First-principles data

Calculations on Ba₄GeTeIBr (space group P2/m) with WC (remark: doubtful: the gap is so narrow that the bands may be crossed or inverted) yield a theoretical electronic band gap of 0.0 eV.
With DFT-HSE06, we obtain for the (100) Zr₃W₃N₄ surface (space group C2) (15.7 Å thick) a theoretical electronic band gap of 0.0 eV.
With QSGW, we obtain for Hf₂ZrSnO₈ (space group P-42m) a theoretical electronic band gap of 6.6 eV.
Calculations on GeSi8C (space group Cm) with SCAN+rVV10 yield a theoretical electronic band gap of 0.0 eV.
Calculations on the (0001) Ag₆Al surface (space group R-3) (4.7 Å thick) with r²SCAN+SOC yield a theoretical electronic band gap of 0.0 eV.
Calculations on the (11-20) NaCd₄P₃ surface (space group R-3m) (4.3 Å thick) with sX-LDA yield a theoretical electronic band gap of 0.9 eV. As measured, NaCd4P3 (R-3m) has a band gap of 1.0 eV (nanostructure, diffuse reflectance).
Calculations on a (001) film of CaSn₂Te₃ (~13 Å slab cut parallel to {110} of the cubic parent structure, with S occupying the outermost Te sites) with HISS yield a theoretical electronic band gap of 1.2 eV.
Calculations on a sheet of CrSCl (space group P3m1) (1L) with DFT-HSE06 yield a theoretical electronic band gap of 3.2 eV.
With r²SCAN+D3(BJ)-ATM+SOC, we obtain for the (10-10) surface of Ta2IrAl3 (space group P63/mmc) (4.4 Å film) a theoretical electronic band gap of 0.0 eV.
Calculations on the (100) Pt₃Si surface (space group Pnma) (8.3 Å thick) with DFT-HSE06 yield a theoretical electronic band gap of 0.0 eV.
With DFT-PBEsol, we obtain for the (10-10) Y₂Co₃Ge surface (space group P6₃/mmc) (4.5 Å thick) a theoretical electronic band gap of 0.0 eV.
Calculations on the (101) Sc₂ZrCo₃ surface (space group P4/mmm) (11.8 Å thick) with HSEsol yield a theoretical electronic band gap of 0.0 eV.